Within PBE, MoC (No. 216) is found to have a volume of 12.9 Å³/atom.
HfSnSiGeO8 (Cmm2) was studied in r2SCAN, where its volume equals 10.4 Å³/atom.
Within PBE, Pb2SeS (No. 123) is found to have a volume of 28.6 Å³/atom.
ZrTa2 (No. 139) was studied in PBEsol, where its volume equals 19.2 Å³/atom.
B1 ZnO was studied in PBEsol, where its volume equals 9.8 Å³/atom. Experimentally, ZnO (P63mc) has a volume of 11.90 Å³/atom (293 K, diffraction).
SrNiO2 (Cmcm) was studied in PET-OMat-S (machine-learned potential), where its volume equals 14.3 Å³/atom. In the lab, it shows a volume of 14.34 Å³/atom (diffraction).
chalcopyrite CuAlSe2 was studied in PET-OMAD-S (machine-learned potential), where its volume equals 21.3 Å³/atom. When it is measured, the volume is 21.54 Å³/atom (diffraction).
SnPbFeTaO6 (No. 216) was studied in MACE-MPA-0 (machine-learned potential) (remark: not the ground state), where its volume equals 13.2 Å³/atom.
Within PBE, L12 La3In is found to have a volume of 32.7 Å³/atom. When it is measured, the volume is 32.88 Å³/atom (diffraction).
In2PAs (No. 156) was studied in LDA, where its volume equals 26.2 Å³/atom.
Zn4TiSiO8 (No. 216) was studied in r2SCAN+rVV10, where its volume equals 10.1 Å³/atom.
AlInGa4N6 (Cm) was studied in GFN1-xTB (tight binding), where its volume equals 13.5 Å³/atom.
AlBN2 (No. 26) was studied in PBEsol, where its volume equals 8.0 Å³/atom.
Within PET-OMat-S (machine-learned potential), Eu2STe (P4/mmm) is found to have a volume of 30.7 Å³/atom.
NaTiWO4 (No. 156) was studied in PBE+D3(BJ), where its volume equals 10.8 Å³/atom.
Within LDA, In2GaAlSb2As2 (No. 25) is found to have a volume of 27.8 Å³/atom.